Computed values

## orthorhombic Cu2S3Si (Imm2)
r2SCAN results
energy above competing phases: 17 meV/atom

## orthorhombic BeHgTe6Zn4 (C222)
r2SCAN+rVV10 results
formation energy: -0.45 eV per atom

## hexagonal Cs2Mo3Re3Sb3Se3 (P-6)
a learned potential, on slabs that it relaxed and DFT didn't results
mean surface energy of the equilibrium shape, from slabs that a learned potential relaxed and DFT didn't: 0.35 J/m²
share of the equilibrium shape on its main form of face, from slabs that a learned potential relaxed and DFT didn't: 85 %
flatness of the equilibrium shape, from slabs that a learned potential relaxed and DFT didn't: 1
elongation of the equilibrium shape, from slabs that a learned potential relaxed and DFT didn't: 4.02
sphericity of the equilibrium shape, from slabs that a learned potential relaxed and DFT didn't: 0.75

## monoclinic PtTe4 (C2/m), (100) facet
r2SCAN+rVV10 results
surface energy: 0.36 J/m²

## orthorhombic perovskite AlO3Sc
r2SCAN results
theoretical least direct gap: 5.36 eV

## tetragonal Al4CuPt (P4/mmm)
r2SCAN results
net magnetic moment: 0.00 μB per atom

## triclinic F22Nb4Xe (P1)
HSE06 results
theoretical least direct gap: 5.20 eV

## tetragonal Nb3O20V5 (P4)
r2SCAN+rVV10 results
bulk modulus: 50 GPa

## antiperovskite CoNNi3
r2SCAN results
net magnetic moment: 0.63 μB per atom

## NaCrF6 (R-3), (101) surface
r2SCAN+U results
ionization potential: 8.69 eV

## hexagonal AlN4Ta3 (P63/mmc), (20-21) facet
PBEsol results
surface energy: 2.86 J/m²

## Gd3YO6 (R-3)
a search for hops corrected in HSE06 (with a learned potential, which alone relaxed some or all structures) results
migration barrier for interstitial H along the easiest path, by HSE06: 0.64 eV

## orthorhombic N6Ti5 (Cmme)
r2SCAN results
net magnetic moment: 0.00 μB per atom

## tetragonal BiCr15LaO64Sr15 (P-4)
HSE06 results
theoretical band gap: 3.27 eV

## orthorhombic Ba3H5I (Cmcm), (021) facet
r2SCAN results
surface energy: 0.38 J/m²

## tetragonal CuGa4Li2 (P4/mmm)
r2SCAN results
volume: 15.3 Å³ per atom

## triclinic O8SbZr3 (P1)
r2SCAN results
formation energy: -3.15 eV per atom

## orthorhombic Na3O6Sr2Ta (Fddd), H interstitial (H_i)
the study of a defect in DD-RSH-CAM (on r2SCAN's structures) results
interstitial hydrogen's donor level below the conduction-band bottom, by DD-RSH-CAM: 1.98 eV
defect's acceptor level by DD-RSH-CAM, above the valence-band top: 5.23 eV
defect's deepest level by DD-RSH-CAM, from the nearer band edge: 1.98 eV

## monoclinic C2NTa5Ti (Cm)
r2SCAN results
density: 13.55 g/cm³
energy above competing phases: 47 meV/atom
cohesive energy: 8.02 eV/atom
states at Fermi level: 0.23 per eV per atom

## hexagonal O9Sc2Se3 (P63/m)
r2SCAN+rVV10 results
net magnetic moment: 0.00 μB per atom

## Al4Si3O12 (C2/c)
r2SCAN results
density: 3.64 g/cm³
cohesive energy: 6.38 eV/atom

## rhombohedral Ga2SeTe (R3m)
HSE06+D3 results
theoretical least direct gap: 1.11 eV
theoretical band gap with spin-orbit coupling: 1.03 eV
density: 5.51 g/cm³
energy above competing phases: 31 meV/atom
experiment: GaTe0.5Se0.5 (alloy, monoclinic, C2/m): band gap 1.8 eV (nanostructure, photoluminescence)

## Rb2ZnSiO4 (I-4)
r2SCAN+rVV10 results
volume: 15.3 Å³ per atom

## trigonal BaCu2GeS2Se2 (P3121)
r2SCAN results
formation energy: -0.91 eV per atom